1. WNbGe₂Si₂, thin (100)-oriented layer, ≈12-Å-thick layer with the outermost Ge substituted by Pt, indices in the ordered crystal's lattice basis: LDA E_vac − E_F 5.07 eV
2. ZrTiN2 (R-3m): LDA density of electronic states g(E) within roughly 0.4 eV on either side of the Fermi level 0.383 states/eV per atom
3. ordered K₀.₅Rb₁.₅FCl (Pm, No. 6): PBE+D3(BJ) (remark: doubtful: the cell and its end members may not have kept one structure) Rb₂FCl–K₂FCl mixing energy (Pma2 endmembers as reference) 12.15 meV per atom
4. LaCo2Ni2Zn (Ama2): PBEsol crystal density 8.540 g/cm3, mean distance to the closest neighbouring atom 2.495 angstrom, a-axis lattice constant 7.828 angstrom, cell parameter along the b axis 5.087 angstrom, lattice constant c 8.585 angstrom, mean bond length at the Ni site for 6-fold coordination 2.439 angstrom
5. corundum V2O3 (R-3c), (0001) surface, 4.7 Å film: PBEsol+U calculated band gap 0.00 eV [experimental value: bulk V2O3 (C2/c): band gap 0.6 eV (at an unstated temperature)]
6. ordered Ga₀.₅Al₀.₅As₀.₇₅Sb₀.₂₅ (R3m, No. 160), (11-20)-oriented surface, slab thickness = 6.2 Å: PET-OMat-S (machine-learned potential) surface energy γ 0.57 J/m2
7. CaGaSi3 (Fmm2): MACE-MPA-0 (machine-learned potential) (remark: doubtful: it relaxed to a cell whose proportions differ from the given one's by over 8%) polycrystalline shear modulus in the Voigt-Reuss-Hill approximation 12.17 GPa, Young's modulus E in the Hill approximation 34.01 GPa, highest Γ-point phonon frequency of the simulation cell 277.7 cm-1, CaGa₄–CaSi₄ mixing energy (C2/m endmembers as reference) 33.39 meV per atom, ν (Hill average) 0.397, longitudinal acoustic velocity (polycrystalline average) 4.624 km s⁻¹
8. PdTiSi₂ (P2₁/m, No. 11), (010)-oriented surface, slab thickness = 5.3 Å: PW91 E_vac − E_F 4.36 eV
9. SnHfSeS₃ (C2/m, No. 12): r2SCAN+rVV10 average volume per atom 23.8 Å3/atom
10. Si₃Sn₂C (P321, No. 150): SevenNet-l3i5 (machine-learned potential) heat of formation 0.30 eV per atom
11. WHfN₂ (P-6m2, No. 187), (11-20)-oriented surface, slab thickness = 4.4 Å: revPBE density of electronic states g(E) within roughly 0.2 eV on either side of the Fermi level 0.785 states/eV per atom
12. ordered In₀.₅AlGa₀.₅O₃ (R3, No. 146): LDA (remark: doubtful: it includes the strain energy of another functional's geometry) InAl₃O₆–InGa₃O₆ mixing energy (R3 endmembers as reference) 13.56 meV per atom
13. gold monobromide, 2D form: WC ionization potential (IP) 5.22 eV
14. In2Ga3AlAs6 (C2): PBEsol (remark: doubtful: the gap is so narrow that the bands may be crossed or inverted) calculated band gap 0.05 eV
15. ordered Al₀.₅Ga₀.₅BN₂ (Amm2, No. 38): GW (G0W0 from PBE) calculated band gap 4.40 eV
16. VW2 (Fmmm): MACE-MPA-0 (machine-learned potential) heat of formation -0.07 eV per atom